{"compound": "BaCoCu2O4", "space_group": "P4/mmm", "system": "on the lattice of SrCoCu2O4", "method": "r²SCAN", "remark": "doubtful: the run may have ended in a false, metastable or unconverged electronic or spin state", "DOS within ~0.2 eV of E_F [states/eV per atom]": 0.608, "near-E_F spin polarization [%]": -78.28, "largest local magnetic moment (spin contribution) [μ_B]": 1.534}
{"compound": "black P", "space_group": "Cmce", "system": "-0.75% uniaxial strain along [100]", "method": "SCAN+rVV10", "energy relative to the unstrained structure [meV/atom]": 0.692, "σ (uniaxial, tension positive) [GPa]": -1.462}
{"compound": "ordered Mg0.25Zn0.75S0.25Te0.75", "space_group": "#25", "method": "GGA-PBEsol", "volume [Å³ per atom]": 27}
{"compound": "Cd2ZnTe3", "space_group": "#156", "method": "Stillinger-Weber (force field)", "volume [Å³ per atom]": 32}
{"compound": "AlTe", "space_group": "#225", "system": "+1.5% axial strain in the [001] direction", "method": "MS-PBEl", "volume [Å³ per atom]": 25}
{"compound": "Zn2SnTe4", "space_group": "P-42m", "method": "r²SCAN+D3(BJ)-ATM", "volume [Å³ per atom]": 32}
{"compound": "NiTi", "space_group": "#11", "system": "sheared by +3.6% between the [100] and [010] axes", "method": "r²SCAN", "average nearest-neighbour interatomic distance [angstrom]": 2.478, "shortest Ti–neighbor distance in the first coordination shell [angstrom]": 2.478, "maximum first-shell Ti–neighbour separation r_max [angstrom]": 2.579}
{"compound": "Sr4Sb2O", "space_group": "I4mm", "system": "-1.2% biaxial strain in the (001) plane", "method": "TM", "theoretical direct band gap [eV]": 1.073}
{"compound": "AgPdH3", "space_group": "P63/mmc", "method": "HSE", "bulk modulus [GPa]": 69}
{"compound": "2H-SnS2", "space_group": "P-3m1", "system": "-3% biaxial strain in the (0001) plane", "method": "HSE06+D3(BJ)", "theoretical direct band gap [eV]": 2.811, "experiment": "unstrained SnS2 (CdI2 type (C6), P-3m1): smallest direct gap = 2.88 eV (direct transition, optical absorption)"}
{"compound": "La3LuS4TeSe", "space_group": "#1", "method": "r²SCAN", "electron effective mass [m₀]": 0.65}
{"compound": "LaNiGe3", "space_group": "#107", "method": "r²SCAN", "DOS within ~0.2 eV of E_F [states/eV per atom]": 0.232}
{"compound": "Mg2ScZn", "space_group": "F-43m", "method": "vdW-DF3-opt2", "volume [Å³ per atom]": 19}
{"compound": "MgSc2Pd3", "space_group": "#123", "system": "external pressure of 2.5 GPa", "method": "r²SCAN+SOC", "volume [Å³ per atom]": 17}
{"compound": "SrScAu2Ga2", "space_group": "#164", "system": "keeping the SrYAu2Ga2 lattice", "method": "r²SCAN", "minimum optical phonon frequency ω_min at the Γ point (imaginary modes negative) [cm⁻¹]": 55.87}
{"compound": "Cd5SSe3Te", "space_group": "R3m", "system": "at 8 GPa", "method": "r²SCAN", "volume [Å³ per atom]": 26}
{"compound": "GdIr2Ga2", "space_group": "#139", "system": "-2% axial strain in the [001] direction", "method": "r²SCAN", "volume [Å³ per atom]": 18}
{"compound": "Ba3Mg3AsP2H3", "space_group": "#146", "method": "r²SCAN", "volume [Å³ per atom]": 22}
{"compound": "LiSr2AgO4", "space_group": "#123", "system": "-1.5% axial strain in the [001] direction", "method": "HSE", "lattice parameter a [angstrom]": 5.710, "c [angstrom]": 3.349, "ρ [g/cc]": 5.385, "average nearest-neighbour interatomic distance [angstrom]": 2.157, "shortest Li–neighbor distance in the first coordination shell [angstrom]": 2.045, "maximum first-shell Li–neighbour separation r_max [angstrom]": 2.045}
{"compound": "ordered BaI1.5Br0.5", "space_group": "#115", "method": "HSE06+BSE", "RI at 589 nm (incl. excitons)": 2.165}
{"compound": "Ga2Al5P4Sb3", "space_group": "#160", "method": "GGA-PBEsol", "minimum optical phonon frequency ω_min at the Γ point (imaginary modes negative) [cm⁻¹]": 32.90}
{"compound": "V4CoAg", "space_group": "P4/mmm", "system": "on the lattice of Ti4CoAg", "method": "SevenNet-l3i5 (machine-learned potential)", "minimum optical phonon frequency ω_min at the Γ point (imaginary modes negative) [cm⁻¹]": 60.82}
{"compound": "BaSrSeSO8", "space_group": "#156", "system": "biaxially strained by +1% in the (10-10) plane, cell otherwise fixed", "method": "r²SCAN", "energy relative to the unstrained structure [meV/atom]": 1.103, "mean in-plane normal stress in the tension-positive convention [GPa]": 1.011}
{"compound": "AlAu", "space_group": "#187", "system": "superlattice, 3/3 stacking", "method": "r²SCAN", "out-of-plane (c-axis) ρλ product [10⁻¹⁶ Ω m²]": 12.83}
{"compound": "ZrVB4", "space_group": "#191", "system": "superlattice, 2/2 stacking", "method": "SCAN", "volume [Å³ per atom]": 9}
{"compound": "MgCu2GeTeSe3", "space_group": "#8", "method": "revTPSS", "remark": "doubtful: it includes the strain energy of another functional's geometry", "enthalpy of mixing ΔH_mix from the I-42m end members MgCu2GeSe4 and MgCu2GeTe4 [meV/atom]": 8.158}
{"compound": "Ca4AsP11", "space_group": "P1", "system": "+1% biaxial strain in the (100) plane", "method": "MACE-MPA-0 (machine-learned potential)", "volume [Å³ per atom]": 23}
{"compound": "CaAuLiGe2", "space_group": "I-4m2", "method": "r²SCAN+rVV10", "heat of formation [eV/atom]": -0.6}
{"compound": "SrTa2O6", "space_group": "#162", "method": "GW (G₀W₀@r²SCAN)", "theoretical direct band gap [eV]": 6.436, "experiment": "SrTa2O6 (orthorhombic, Pnma): band gap = 4.4 eV"}
{"compound": "Au3NbSe2Te2", "space_group": "Cmm2", "method": "GGA-PBEsol", "minimum optical phonon frequency ω_min at the Γ point (imaginary modes negative) [cm⁻¹]": 36.50}
{"compound": "YSc3O8", "space_group": "#8", "system": "biaxially strained by +1.6% in the (010) plane, cell otherwise fixed", "method": "GGA-PBEsol", "ε_s": 14}
{"compound": "Ca2CuO3", "space_group": "#71", "system": "-3% axial strain in the [100] direction", "method": "HSE", "theoretical VBM–CBM gap [eV]": 0.0, "experiment": "unstrained Ca2CuO3 (Immm): band gap = 1.7 eV (electron spectroscopy)"}